First-principles data

| Crystal | Space group | Case | Method | Remark | Result | observed |
|---|---|---|---|---|---|---|
| CoPt₂Al | R3m | - | EAM (force field) | - | bulk modulus B 199 GPa | - |
| NbWV2Ge8 | Pmmm | - | PET-OMAD-S (machine-learned potential) | - | bulk modulus B 149 GPa | - |
| ordered Mg₀.₅Zn₀.₅O | R-3m | - | HSE06@PBE | - | theoretical band gap 4.46 eV | Mg0.5Zn0.5O (alloy, P63mc): band gap = 4.5 eV (film) |
| SrNbO₃ | P4/mbm | uniaxially strained by +1.6% along [001] | DFT-PBEsol | - | electronic density of states near the Fermi level (within about 0.2 eV) 0.253 states/eV per atom | - |
| ScSi₂NbO₈ | I-4m2 | biaxially strained by -3.6% in the (110) plane | DFT-r2SCAN | - | strain perpendicular to the (110) plane 4.158 % | - |
| Mg₂PbBiBr₃ | P4/mmm | - | DFT-PBE | without LO-TO splitting | top zone-centre optical mode 221 1/cm | - |
| AlInGa₄P₄As₂ | Cm | under biaxial strain of +2% in the (100) plane, other dimensions fixed | GFN1-xTB (tight binding) | - | total energy per atom referenced to zero strain 8.996 meV per atom; mean in-plane normal stress in the tension-positive convention 2.986 GPa | - |
| GaNbC₂ | P6₃mc | - | DFT-PBE | doubtful: the gap is so narrow that the bands may be inverted | average electron effective mass 0.33 m_0 | - |
| Lu2Co3Si5 | Ibam | - | DFT-r2SCAN | - | magnetic moment 0.05 Bohr magnetons per atom | - |
| BaSrRu₂O₆ | Amm2 | - | MACE-MPA-0 (machine-learned potential) | - | V/N 13.2 Å³/atom | - |
| Au₂HgSiTe₄ | I-42m | - | DFT-PBEsol | - | V/N 30.3 Å³/atom | - |
| ordered Ta₀.₂Nb₀.₈C | C2/m | keeping the TaNb₄N₅ lattice | DFT-r2SCAN | - | electronic density of states near the Fermi level (within about 0.2 eV) 0.325 states/eV per atom | - |
| Sc₃AlO₆ | Cm | at a pressure of 4 GPa | DFT-PBE | - | V/N 11.8 Å³/atom | - |
| NaAgCl₂ | P4/mmm | - | MACE-MPA-0+D3(BJ) (machine-learned potential) | without LO-TO splitting | top zone-centre optical mode 194 1/cm | - |
| TiPtRu₂Si₄ | Pm | at a pressure of 10 GPa | DFT (LDA) | - | electronic density of states near the Fermi level (within about 0.2 eV) 0.312 states/eV per atom | - |
| half-Heusler DyNiSb | - | - | DFT-PBEsol | without LO-TO splitting | top zone-centre optical mode 175 1/cm | - |
| TiTa2C2Si | P-3m1 | - | MACE-MPA-0 (machine-learned potential) | - | elastic stiffness coefficient c44 36.99 GPa; polycrystalline Poisson's ratio ν (Hill average) 0.350; longitudinal wave velocity of the polycrystalline aggregate 5.156 km/s; speed of sound (shear waves, polycrystal) 2.478 km/s; Debye temperature from elastic constants 355.5 K | - |
| ordered Na₀.₅Li₀.₅Se | P-6m2 | - | LAK | doubtful: it includes the strain energy of another functional's geometry | ΔHf -0.97 eV/atom | - |
| wurtzite InSb | P63mc | -1% biaxial strain in the (11-20) plane | DFT-PBE | - | lattice parameter along the a axis 4.655 Å; c lattice constant 7.623 Å; ρ_calc 5.445 g/cm^3; mean nearest-neighbour (NN) spacing 2.856 Å; minimum distance from Sb to its nearest neighbors 2.856 Å; maximum first-shell bond length around antimony 2.864 Å | InSb (P63mc): a = 4.571, c = 7.522 Å (nanostructure, X-ray diffraction); unstrained InSb (zinc blende, F-43m): density = 5.789 g/cm³ |
| MoW₂N₃ | P-62c | biaxially strained by +2% in the (11-20) plane | DFT-PBEsol | doubtful | total energy per atom referenced to zero strain 12.18 meV per atom | - |
| ZrO2 | P42/nmc | - | DFT-PBEsol | - | lattice parameter along the a axis 3.587 Å; c lattice constant 5.176 Å; ρ_calc 6.145 g/cm^3; mean nearest-neighbour (NN) spacing 2.077 Å; minimum distance from Zr to its nearest neighbors 2.077 Å; maximum first-shell bond length around zirconium 2.077 Å | a = 3.599, c = 5.159 Å (powder X-ray diffraction), density = 6.1 g/cm³ (tetragonal, high-temperature form) |
| In₂S₃ (indium(III) sulfide) | R-3c | biaxially strained by +2.4% in the (0001) plane | BLYP | - | total energy per atom referenced to zero strain 10.08 meV per atom; mean in-plane normal stress in the tension-positive convention 2.611 GPa | - |
| GaBO₂S | Ima2 | [010]–[001] shear strain: +1.2% | AM05 | doubtful | hole effective mass mh* harmonically averaged over directions 3.233 m_0 | - |
| cubic calcium titanium oxide | - | - | DFT-PBE | - | lowest Γ-point phonon frequency excluding acoustic modes (imaginary reported as negative) -144.8 1/cm; average high-frequency dielectric constant 6.288 | CaTiO3 (perovskite, Pnma): electronic permittivity = 6.3 |